Computed values

GW (G0W0 from PBE) run on trigonal B2 Ga1 N2 P1 (space group P3m1) finished: theoretical band gap = 1.76 eV
DFT (LDA) run on GaAlAsSb (space group P3m1), +1.6% biaxial strain in the (0001) plane (remark: without LO-TO splitting) finished: highest zone-center phonon frequency = 318 cm⁻¹
DFT (r2SCAN) run on L12 La3In (space group Pm-3m) finished: bulk modulus = 40 GPa
PET-OMat-S (machine-learned potential) run on orthorhombic Ba1 Pb1 (space group Cmcm) finished: volume = 43.0 Å³ per atom
PET-OMat-S (machine-learned potential) run on zinc-blende ZnS (space group F-43m), +0.5% biaxial strain in the (111) plane finished: volume = 20.3 Å³ per atom [observed: unstrained ZnS (F-43m): volume = 19.78 Å³/atom (diffraction)]
CHGNet 0.3.0+D3(BJ) (machine-learned potential) run on monoclinic chromous fluoride (CrF2) (space group P21/c), (100) biaxial strain, ε∥ = +2.4%, ε⊥ = 0 (remark: without LO-TO splitting) finished: highest zone-center phonon frequency = 386 cm⁻¹
PBE+D3(BJ) run on hexagonal S1 Se1 W1 (space group P-6m2), biaxially strained by +2.4% in the (0001) plane finished: energy relative to the unstrained cell = 16.36 meV/atom, mean in-plane stress, positive in tension = 5.768 GPa
DFT (r2SCAN) run on hexagonal Fe2 W1 (space group P63/mmc) finished: net magnetic moment = 1.65 μB per atom
DFT (PBEsol) run on orthorhombic Cu2 Ge1 Mn2 Sb1 (space group Pmm2), biaxially strained by -1% in the (100) plane finished: lattice constant a = 3.767 Å, lattice constant b = 3.796 Å, lattice constant c = 6.089 Å, density = 8.227 g/cm³, mean distance to the nearest neighbour = 2.512 Å, shortest distance from Cu to its first shell of neighbours = 2.497 Å
DFT (r2SCAN) run on TaP (space group P-6m2), -2.25% biaxial strain in the (11-20) plane, other dimensions held finished: mean distance to the nearest neighbour = 2.487 Å, shortest distance from P to its first shell of neighbours = 2.487 Å, longest distance from P to its first shell of neighbours = 2.496 Å
PET-OMAD-S (machine-learned potential) run on monoclinic copper antimony disulphide (CuSbS2) (space group C2/c) finished: shear modulus (Hill average) = 16.01 GPa, Young's modulus (Hill average) = 42.67 GPa, Poisson's ratio (Hill average) = 0.333, longitudinal speed of sound in a polycrystal = 3.505 km/s, transverse speed of sound in a polycrystal = 1.755 km/s, elastic Debye temperature = 216.2 K [observed: CuSbS2 (Pnma): longitudinal speed of sound = 3.13 km/s (single crystal, ultrasound)]
AM05 run on face-centered cubic elemental ruthenium finished: volume = 13.3 Å³ per atom [observed: Ru (P63/mmc): volume = 13.57 Å³/atom (diffraction)]
DFT (PBEsol) run on rhombohedral Hf1 O6 Sc2 Sr1 (space group R32) finished: volume = 12.5 Å³ per atom
DFT (LDA) run on Ag2In2SbF (space group P4mm), at 10 GPa finished: lattice constant a = 4.032 Å, lattice constant c = 6.687 Å, density = 8.953 g/cm³, mean distance to the nearest neighbour = 2.478 Å, mean distance from the Sb site to its first shell of neighbours = 2.535 Å
DFT (PBE) run on Hg4S2SeTe (space group P3m1) (remark: doubtful) finished: shear modulus (Hill average) = 11.16 GPa, Young's modulus (Hill average) = 30.74 GPa, elastic constant C11 = 56.26 GPa, elastic constant C12 = 38.84 GPa, elastic constant C13 = 28.73 GPa, elastic constant C33 = 71.37 GPa
PET-OMAD-S+D3(BJ) (machine-learned potential) run on HfAsI (space group P3m1) finished: lowest optical phonon at the zone centre (negative if imaginary) = 86.70 cm⁻¹
DFT (PBE) run on orthorhombic Al1 As3 Sr3 (space group Cmce), under uniaxial strain of -4.5% in the [100] direction finished: volume = 28.6 Å³ per atom [observed: unstrained Al1 As3 Sr3 (Cmce): volume = 28.48 Å³/atom (200 K, diffraction)]
DFT (PBEsol) run on cadmium diiodide (CdI2), sheet, biaxially strained in plane by +2% finished: electron affinity = 3.89 eV
MACE-MPA-0 (machine-learned potential) run on cubic Dy1 Fe4 Lu1 (space group F-43m) finished: lowest optical phonon at the zone centre (negative if imaginary) = 122.6 cm⁻¹
GFN1-xTB (tight binding) run on cubic Mg1 O4 Ti2 (space group Fd-3m) finished: volume = 9.2 Å³ per atom
DFT (PBE) run on Ti2NbN3 (space group P-3m1), +2.4% biaxial strain in the (0001) plane, other dimensions held finished: density of states within about 0.2 eV of the Fermi level = 0.462 states/eV per atom
PBE0@PBE run on ordered Bi2S0.5Se2.5, sheet finished: theoretical smallest direct gap = 2.433 eV
DFT (LDA) run on cubic C1 Fe4 (space group Pm-3m), ferromagnetically ordered (remark: doubtful) finished: net magnetic moment = 1.53 μB per atom
DFT (r2SCAN) run on monoclinic Nb1 Ru2 Si2 Zr1 (space group Pm), P = 6 GPa finished: density of states within about 0.4 eV of the Fermi level = 0.559 states/eV per atom
PET-OMAD-S (machine-learned potential) run on monoclinic Hf1 O5 W1 (space group Pm) (remark: without LO-TO splitting) finished: highest zone-center phonon frequency = 889 cm⁻¹
DFT (PBE) run on Ba2YNbO6 (space group Fm-3m), +0.75% uniaxial strain along [111] finished: volume = 15.4 Å³ per atom [observed: unstrained Ba2YNbO6 (Fm-3m): volume = 14.99 Å³/atom (diffraction)]
PET-OMat-S (machine-learned potential) run on ScZrPd4 (space group F-43m) finished: lowest optical phonon at the zone centre (negative if imaginary) = -65.18 cm⁻¹
MACE-MPA-0 (machine-learned potential) run on Bh-ordered CoPt finished: elastic constant C44 = 77.92 GPa
DFT (PBE) run on rhombohedral As2 In5 P1 Sb2 (space group R3m), biaxially strained by +1.5% in the (0001) plane finished: lattice constant a = 4.537 Å, lattice constant c = 54.42 Å, density = 5.127 g/cm³, mean distance to the nearest neighbour = 2.699 Å, shortest distance from As to its first shell of neighbours = 2.672 Å, longest distance from As to its first shell of neighbours = 2.745 Å
DFT (PBE) run on orthorhombic Fe1 Mg1 O2 (space group Pmmm), biaxially strained by +1% in the (001) plane (remark: doubtful: the result may have an error that comes from the set-up or the analysis) finished: largest spin moment on one atom = 3.265 μB
DFT (PBE) run on trigonal ordered GaSb0.75As0.25 (space group P3m1) finished: formation energy = -0.18 eV per atom
revPBE run on B2 YRh (space group Pm-3m), under uniaxial strain of -2.25% in the [001] direction finished: density of states within about 0.2 eV of the Fermi level = 0.526 states/eV per atom, energy relative to the unstrained cell = 1.784 meV/atom, uniaxial stress, positive in tension = -1.865 GPa